Relaxed structures from a DFT study of Ag on Al's site in AlF3 (R-3c)

They can include metastable forms and reference structures, such as a clean host or a free molecule. Learned potentials proposed many of the starting structures, and made any amorphous part.

A periodic cell (16 Al and 48 F atoms), relaxed in DD-RSH-CAM with forces of up to 0.16 eV/Å left:
64
Lattice="-4.884 -8.4593 0 -9.768 0 0 -4.884 -2.8198 -8.323" pbc="T T T"
Al -12.24 -7.053 -8.317
Al -7.333 -7.023 -8.285
F -6.256 -3.405 -7.487
F -8.714 -7.684 -7.377
F -14.514 -9.865 -7.335
F -11.151 -8.007 -7.289
F -13.586 -7.537 -7.302
F -7.31 -5.614 -7.275
F -8.702 -3.728 -7.253
F -11.231 -3.348 -7.32
F -9.602 -10.004 -7.152
F -16.009 -7.877 -7.153
F -12.02 -5.606 -7.207
Al -14.636 -8.498 -6.223
Al -9.784 -8.436 -6.205
Al -11.982 -4.295 -6.068
Al -7.314 -4.1 -6.085
F -5.878 -5.067 -5.461
F -13.216 -9.027 -5.35
F -9.94 -6.903 -5.329
F -12.496 -2.834 -5.285
F -15.733 -9.429 -5.169
F -8.395 -8.923 -5.199
F -6.287 -2.861 -5.223
F -13.2 -5.133 -5.147
F -10.641 -4.587 -5.119
F -8.411 -2.896 -5.119
F -10.863 -9.087 -5.024
F -14.71 -7.192 -5.049
F -8.239 -5.21 -5.003
Al -7.344 -1.623 -4.29
Al -14.663 -5.68 -4.17
Al -2.45 -1.422 -4.153
Al -9.682 -5.649 -4.1
F -11.144 -6.145 -3.217
F -6.342 -6.128 -3.222
F -4.806 -4.198 -3.223
F -3.824 -1.927 -3.164
F -7.057 -8.503 -3.066
F -12.159 -8.445 -3.108
F -8.781 -6.727 -3.086
F -11.149 -2.4 -3.119
F -8.714 -1.868 -3.074
F -13.621 -6.441 -2.953
F -9.478 -4.305 -2.958
F -6.34 -2.255 -2.937
Al -12.196 -7.069 -2.09
Al -7.39 -7.027 -2.122
Al -9.756 -2.798 -2.059
Al -4.924 -2.839 -2.09
F -10.821 -7.635 -1.123
F -5.969 -7.301 -1.134
F -7.661 -5.588 -1.107
F -3.549 -3.434 -1.148
F -9.968 -1.304 -1.059
F -8.349 -7.976 -0.976
F -12.26 -5.658 -1.006
F -5.983 -3.758 -0.98
F -8.412 -3.215 -0.966
F -5.052 -1.461 -0.992
F -13.293 -7.922 -0.852
F -10.844 -3.621 -0.939
Al -5.062 -8.292 -0.135
Al -4.873 -0.029 0

A periodic cell (1 Ag, 15 Al and 48 F atoms, charge -4), relaxed in HSE06:
64
Lattice="-4.884 -8.4593 0 -9.768 0 0 -4.884 -2.8198 -8.323" pbc="T T T"
Ag -14.151 -3.776 -7.697
F -14.191 -9.761 -7.492
F -6.954 -5.587 -7.517
F -11.14 -8.172 -7.369
F -11.499 -5.777 -7.35
F -9.073 -9.73 -7.265
F -13.562 -7.357 -7.319
F -8.713 -7.306 -7.322
F -8.688 -3.955 -7.348
F -11.003 -3.108 -7.261
F -15.999 -8.014 -7.232
F -6.526 -2.907 -7.036
Al -12.269 -4.264 -6.383
Al -14.545 -8.483 -6.3
Al -9.688 -8.506 -6.323
Al -7.376 -3.99 -6.061
F -5.836 -5.021 -5.535
F -13.084 -8.829 -5.383
F -8.546 -2.659 -5.437
F -15.608 -9.534 -5.305
F -10.122 -7.074 -5.254
F -10.712 -9.53 -5.235
F -8.323 -5.288 -5.232
F -10.769 -4.624 -5.247
F -12.569 -2.793 -5.171
F -8.274 -8.726 -5.147
F -14.876 -7.238 -5.081
F -13.055 -5.447 -5.06
F -6.737 -3.273 -4.481
Al -7.307 -1.551 -4.278
Al -17.013 -9.867 -4.217
Al -14.607 -5.658 -4.248
Al -9.751 -5.653 -4.212
F -11.87 -8.3 -3.455
F -4.609 -4.086 -3.357
F -6.338 -5.946 -3.276
F -11.112 -2.568 -3.3
F -6.813 -8.465 -3.192
F -8.694 -6.716 -3.17
F -9.303 -4.255 -3.167
F -8.691 -1.772 -3.161
F -11.129 -5.988 -3.118
F -3.753 -1.724 -3.097
F -13.656 -6.502 -2.987
F -6.23 -1.963 -2.803
Al -12.184 -7.135 -2.131
Al -7.205 -7.044 -2.105
Al -9.748 -2.815 -2.129
Al -4.841 -2.794 -2.14
F -13.034 -8.281 -1.279
F -3.403 -3.39 -1.27
F -10.421 -1.524 -1.278
F -10.639 -7.556 -1.215
F -5.845 -7.198 -1.162
F -5.867 -3.944 -1.201
F -8.25 -8.134 -1.107
F -7.772 -5.605 -1.109
F -10.703 -4.004 -1.129
F -8.277 -3.206 -1.132
F -12.429 -5.75 -0.958
F -5.061 -1.541 -0.906
Al -7.248 -4.236 -0.059
Al -12.144 -4.229 -0.043
Al -4.765 -0.031 -0.023
